{"compound": "Sn6Ge3Si5", "space_group": "P1", "system": "Bi substituting for Sn (site 5 of 6), 1 in 12", "method": "r2SCAN meta-GGA", "cell parameter a [Å]": 4.250, "lattice parameter b [Å]": 9.490, "unit-cell parameter c [Å]": 10.24, "average distance from the dopant site to its 4 nearest neighbors [Å]": 2.881, "relative change in volume per atom [%]": 0.986}
{"compound": "Zn3SSeTe", "space_group": "P3m1", "method": "DFT (PBEsol)", "softest optical mode frequency at q = 0 (negative if unstable) [cm⁻¹]": 42.04}
{"compound": "Sb2AsPO10", "space_group": "C2", "system": "Sb-site Bi (Bi_Sb), 1 in every 4 substituted", "method": "PBE0@PBE", "theoretical widest gap in the density of states around E_F [eV]": 3.651, "theoretical gap between the highest occupied and lowest unoccupied levels [eV]": 3.651}
{"compound": "SnPb3SSe2Te", "space_group": "Pmmm", "method": "LAK", "formation energy [eV atom⁻¹]": -0.56}
{"compound": "Ir2Pd", "space_group": "I4/mmm", "method": "PET-OMAD-S (machine-learned potential)", "V/N [Å^3/atom]": 14.2}
{"compound": "(0001)-oriented Ag3Cd surface", "space_group": "P63/mmc", "system": "7.1 Å thin film", "method": "DFT (PBEsol)", "surface energy σ [J/m²]": 0.91}
{"compound": "B32 NaTl", "method": "DFT (PBEsol)", "V/N [Å^3/atom]": 26.2, "experiment": "volume 25.97 Å³/atom (diffraction)"}
{"compound": "(010)-oriented YSc3InN5 surface", "space_group": "Imm2", "system": "9.2 Å thin film", "method": "DFT (PBEsol)", "avg. NN distance r_NN [Å]": 2.218, "film thickness t from the outermost nuclear positions [Å]": 7.061, "separation of the closest pair of atoms [Å]": 2.146}